Calculated properties

Crystal; Symmetry; System; Method; Result; experiment
chalcopyrite AgAlTe₂; -; -; AMSET without the carriers' screening of phonons (r2SCAN's bands fitted to HSE06's, with spin-orbit coupling); "n-type Seebeck coefficient S (10¹⁹ cm⁻³, 900 K, AMSET) -207 μV/K; intrinsic electron–polar-phonon scattering rate at 900 K 59.6 per ps"; -
Hf3SnO8; P1; temperature: 300, mass of: Sn, mass: 178.5; Boltzmann equation in r2SCAN, with Sn's mass set to 178.5; "share of κ_lat due to interband phonon tunnelling at 300 K (r2SCAN, Boltzmann equation, mass substitution on one element) 4.62 %; four-phonon contribution to the total scattering rate of heat-carrying phonons at 300 K with one element's mass modified (BTE, r2SCAN) 4.0 %; Λ50 at 300 K (phonon BTE, r2SCAN, mass of one element changed) 40.2 nm; lattice thermal conductivity along the a axis at 300 K from the Boltzmann transport equation in r2SCAN with the atomic mass of one element changed 7.66 W m-1 K-1; b-axis lattice thermal conductivity at 300 K (BTE, r2SCAN) with the atomic mass of one element changed 7.42 W m-1 K-1; κL along c at 300 K (r2SCAN BTE, mass of one atomic species changed) 6.08 W m-1 K-1"; -
Rh2O3(II)-type In₂O₃; -; -; r2SCAN meta-GGA; "volumetric mass density 7.47 g/cm³; decomposition energy ΔEd (compound minus competing phases) 39 meV/atom; crystal binding energy relative to isolated atoms 4.48 eV/atom"; "In2O3 (D5_3, Ia-3): density 7.179 g/cm³; In2O3 (Ia-3): cohesive energy 4.46 eV per atom (heats of formation)"
monoclinic InSi₃C₃N; Pm; -; r2SCAN meta-GGA; total magnetic moment per atom 0.00 μB/atom; -
Sc4Ir3; R-3m; -; r2SCAN+D4; computed energy band gap 0.00 eV; -
rhombohedral Ni₂MnTi₃(PO₄)₆; R3; -; Boltzmann equation in r2SCAN+U; "κC/(κP + κC) at T = 300 K (r2SCAN+U phonon BTE) 28.55 %; average phonon linewidth-to-frequency ratio at 300 K from the Boltzmann transport equation with r2SCAN+U 2.75 %"; -
tetragonal Ca₄OF₆; P4₂/nmc; -; Boltzmann equation in r2SCAN; "coherence fraction κC/(κP + κC) at 300 K from r2SCAN BTE calculations 12.60 %; highest-to-lowest directional ratio of lattice thermal conductivity κl at 300 K obtained by solving the BTE with r2SCAN force constants 1.03; minimum principal component of κph(300 K) from the BTE at the r²SCAN level 5.69 W m-1 K-1; ⟨Γ/ω⟩ (phonon BTE, r2SCAN, 300 K) 2.19 %; κl,avg at T = 300 K (r²SCAN) 5.79 W m-1 K-1"; -
AlAs (aluminum arsenide); -; -; at 0 K, r2SCAN+rVV10; "largest linear electro-optic coefficient at constant strain 1.08 pm/V; maximum clamped electro-optic figure of merit n³r 25.4 pm/V; maximum clamped n³r/ε (ε along the applied field) 2.50 pm/V"; -
hexagonal intermetallic Ti₃Al; P6₃/mmc; -; DFT (PBEsol); "shear modulus G 63 GPa; Young's modulus E 162 GPa"; shear modulus 59 GPa, Young's modulus 145 GPa (α2)
ZrNbSi; I4/mmm; -; r2SCAN meta-GGA; "volumetric mass density 6.48 g/cm³; decomposition energy ΔEd (compound minus competing phases) 6 meV/atom; crystal binding energy relative to isolated atoms 6.39 eV/atom; total DOS at the Fermi energy 0.45 per eV per atom"; -
Ba4ZrRu3O12; R-3m; double counting: fixed, bands: r2scan, kelvin: 600; r2SCAN+DMFT at 600 K with a fixed double counting; "sensitivity of the electrical resistivity to a factor-of-ten decrease in the assumed scattering rate 12 %; S²σ (paramagnetic, DMFT, T = 600 K) 0.2 μW/(cm K²); electronic thermal conductivity κe in the paramagnetic state at 600 K from DMFT 1.1 W m-1 K-1"; -
BaHg2O3; Immm; -; r2SCAN meta-GGA; total magnetic moment per atom 0.00 μB/atom; -
triclinic LuWO₄ (lutetium tungsten oxide); P1̄; -; r2SCAN+U; bulk modulus B 167 GPa; -
monoclinic GaCrO₃ (gallium chromium oxide); C2/c; -; r2SCAN+U; energy released on reaction with ice 0.22 eV per molecule; -
CaTe; Pm-3m; -; PBE0; average volume per atom 30.1 A^3/atom; CaTe (Fm-3m): volume 31.93 Å³/atom (diffraction)
hexagonal Zr₂CdN (zirconium cadmium nitride); P6₃/mmc; -; r2SCAN meta-GGA; bulk modulus B 129 GPa; -
tetragonal intermetallic Hf₄PdAg; P4/mmm; -; linear response in r2SCAN; electron-phonon coupling constant λ (r2SCAN) 0.55; -
monoclinic HfNF; P2₁/c; -; r2SCAN meta-GGA; "average sound velocity vm 2.74 km/s; fastest elastic wave speed in any crystal direction 6.28 km/s; minimum acoustic velocity v_min over all propagation directions 1.34 km/s; longitudinal acoustic impedance of the polycrystalline aggregate 47.5 MRayl; Cahill–Watson–Pohl κL,min at T = 300 K 0.94 W m-1 K-1"; -
trigonal IrTe₂ (iridium telluride); P3̄m1; -; r2SCAN+D4; "volumetric mass density 10.14 g/cm³; decomposition energy ΔEd (compound minus competing phases) 38 meV/atom; total DOS at the Fermi energy 0.57 per eV per atom"; density 10.3 g/cm³ (X-ray density)
tetragonal intermetallic Ga₂SnBi₂; I4/mmm; -; r2SCAN+rVV10, from the Fermi surface; average plasma frequency 7.65 eV; -
orthorhombic Sc₄Sb₃S; Cmmm; (201) surface; DFT (PBEsol); E_surf 0.54 J m-2; -
Ba4SbAsO; I4mm; -; r2SCAN+rVV10; r2SCAN Boltzmann-transport lattice thermal conductivity κl along the best-conducting direction at 300 K 0.92 W m-1 K-1; -
monoclinic GaSb₃Se₆; P2₁/m; -; r2SCAN+rVV10; "volumetric mass density 5.51 g/cm³; decomposition energy ΔEd (compound minus competing phases) 36 meV/atom; crystal binding energy relative to isolated atoms 3.12 eV/atom"; -
gray As; R-3m; -; DFT-LDA; ΔHf 0.00 eV/atom; As (yellow): formation enthalpy 14.6 kJ/mol (relative to grey arsenic)